Q: What does DFT-r2SCAN give for GaAl₂As₃ (P3m1) (+0.5% (0001) biaxial strain)?
A: The lattice strain Δd/d_0 of the (0001) planes is -0.229 %.

Q: What does PBE+D3(BJ) give for InGa₃TeSe₃ (P3m1) (1.5 GPa)?
A: The lattice constant a is 3.857 angstrom, the c is 16.01 angstrom, the ρ is 5.544 g/cm^3, the avg. NN distance r_NN is 2.526 angstrom, the min. Te–1NN distance is 2.768 angstrom and the longest center-to-vertex distance in the Te coordination polyhedron is 2.768 angstrom.

Q: What does PBE+U give for BTO (Amm2) (+1% (001) biaxial strain)?
A: The calculated minimum direct band gap is 3.228 eV.
In experiments on unstrained BaTiO3 (tetragonal, P4mm), the smallest direct gap is 3.13 eV (single crystal, 298 K, from k^2 extrapolation, optical absorption edge).

Task: estimate the DFT-PBEsol result for W₃Re (P2/m) (+2% (001) biaxial strain).
Answer: lattice constant a 2.774 angstrom, b 4.524 angstrom, c 5.111 angstrom, ρ 19.41 g/cm^3, avg. NN distance r_NN 2.677 angstrom and min. W–1NN distance 2.673 angstrom

Task: estimate the PBE+D3 result for Na₂Ga₂Se₃Te (P3m1) (with the lattice vectors of In₂Ga₂Se₃Te).
Answer: density of states within about 0.2 eV of the Fermi energy 0.840 states/eV per atom

Q: What does DFT-PBE give for Pb₂RuNbO₆ (I4/m)?
A: The net spin moment is 0.1 μB per atom.

Q: What does DFT-PBEsol give for ordered Si₀.₅Sn₀.₅ (P6₃/mmc)?
A: The incompressibility is 70 GPa.

Q: What does DFT-HSE06 give for Li2O (Pn-3m)?
A: The calculated electronic band gap is 4.1 eV.
In experiments on Li2O (Fm-3m), the optical gap is 6.6 eV (optical absorption).

Task: estimate the DFT-HSE06 result for Sc₂Ge₂Se₅ (P3̄m1).
Answer: calculated electronic band gap 1.2 eV

Q: What does PBE+D3(BJ) give for Ti2SSe2Te (P3m1)?
A: The volume per atom is 21 Å^3/atom.

Q: What does DFT-PBEsol give for CoInSn₂ (P6̄m2)?
A: The formation enthalpy is 0.0 eV atom⁻¹.

Task: estimate the DFT-r2SCAN result for GaB₄N₅ (R3m).
Answer: hole effective mass m_h* harmonically averaged over directions 0.883 m0

Q: What does DFT-r2SCAN give for Mo₂Cr₂CN₃ (P3m1) (remark: doubtful)?
A: The calculated electronic band gap is 0.0 eV.

Task: estimate the DFT-PBE result for Na₅FBr₄ (I4/mmm).
Answer: hole effective mass m_h* harmonically averaged over directions 1.671 m0

Q: What does rev-vdW-DF2 give for Sn2TeSe (P4/mmm)?
A: The stiffness matrix element C44 is 15.25 GPa, the polycrystalline Poisson's ratio ν (Hill average) is 0.248, the aggregate compressional wave velocity V_P is 3.674 km/s, the transverse elastic wave velocity in the polycrystal is 2.127 km/s and the elastic-constant Debye temperature T_D is 226.3 K.

Q: What does GW (G0W0@PBEsol) give for ZrCoBi (F-43m) (-1.5% uniaxial strain along [001])?
A: The calculated minimum direct band gap is 1.826 eV.